## K2CaPdF6 (R-3)
DFT-r2SCAN results
average volume per atom: 16.0 Å³ per atom

## TlLu2AsSe2 (P-3m1)
DFT-r2SCAN results
formation energy from the elements: -1.59 eV/atom

## MgS2O7 (P2_1)
DFT-r2SCAN results
net spin moment: 0.00 μ_B/atom

## ordered In0.5Al0.5Se (I4/mcm)
r2SCAN+rVV10 results
formation energy from the elements: -0.83 eV/atom

## Na4SnO4 (P-1)
DFT-PBE results
average volume per atom: 15.3 Å³ per atom
experiment: volume = 15.05 Å³/atom (293 K, diffraction)

## CsFeCrF7 (P2_1)
r2SCAN+rVV10 results
conduction-band-edge exchange splitting ΔEex: 2.70 eV

## MnGeO2(OH)2 (Fdd2)
r2SCAN+U results
largest altermagnetic splitting between spin-up and spin-down bands: 0.23 eV
average AM spin splitting: 0.051 eV
altermagnetic (AM) stabilisation energy ΔE = min(E_non-AM) − min(EAM): 3.6 meV per magnetic atom

## SnP4F2 (Pm)
DFT-r2SCAN results
formation energy from the elements: -0.96 eV/atom

## Mn3As2 (Pn-3m)
DFT-r2SCAN results
net spin moment: 0.00 μ_B/atom
experiment: Mn3As2 (C2/m): saturation moment per atom = 0.1938 μB (magnetometry)

## K3NaO2 (P-4m2)
DFT-r2SCAN results
density ρ: 2.41 g/cm3
decomposition energy (negative if stable): 55 meV/atom
cohesive energy (E_coh): 2.71 eV/atom

## Cs2NaMoF6 (Fm-3m)
DFT-PBEsol results
density ρ: 4.86 g/cm3

## MnB2O4 (P2_1), double counting: following, kelvin: 600
PBEsol+DMFT at 600 K results
relative DMFT spectral weight of the magnetic ions at the poorer gap edge (taken as 0 for no gap or a gap set by a wide band): 61 %
DMFT lasting moment m averaged over the Mn sites: 4.9 μB

## W5FeB4 (P4/m)
DFT-PBE results
formation energy from the elements: -0.33 eV/atom

## BeGeF4 (P2_1/m)
DFT-r2SCAN results
density ρ: 3.24 g/cm3
decomposition energy (negative if stable): 38 meV/atom
cohesive energy (E_coh): 4.67 eV/atom

## RbY2SbS5 (P2_1/c)
r2SCAN+rVV10 results
density ρ: 3.82 g/cm3
decomposition energy (negative if stable): 19 meV/atom
cohesive energy (E_coh): 4.80 eV/atom

## CuGe4P3 (Amm2)
DFT-PBE results
formation energy from the elements: -0.08 eV/atom

## Ta2Fe3Si (P63/mmc)
DFT-r2SCAN results
site magnetic moment (max.): 2.13 μB
magnetization: 0.00 T
abs(P(EF)): 0.0 %
FM stabilisation energy against the most favourable competing order: -17 meV per magnetic atom

## Co3IrS8 (R-3)
DFT-r2SCAN results
density ρ: 5.94 g/cm3
decomposition energy (negative if stable): -3 meV/atom
cohesive energy (E_coh): 4.22 eV/atom
N(EF): 0.21 per eV per atom

## NiCoF5 (Cc)
r2SCAN+U results
average volume per atom: 11.2 Å³ per atom

## Cu2Co(CN)3 (Cmc21)
DFT-r2SCAN results
density ρ: 3.78 g/cm3
decomposition energy (negative if stable): 425 meV/atom
cohesive energy (E_coh): 5.10 eV/atom

## Ca3Mn3SnGe2 (P4/nmm)
DFT-PBE results
average volume per atom: 22.2 Å³ per atom

## ZnBe2N2 (Cm)
r2SCANh results
formation energy from the elements: -0.79 eV/atom

## InPaF6 (R-3)
DFT-HSE06 results
computed energy gap: 3.44 eV

## NbReCl6 (Fm-3m)
DFT-r2SCAN results
site magnetic moment (max.): 1.44 μB
magnetization: 0.00 T
abs(P(EF)): 100 %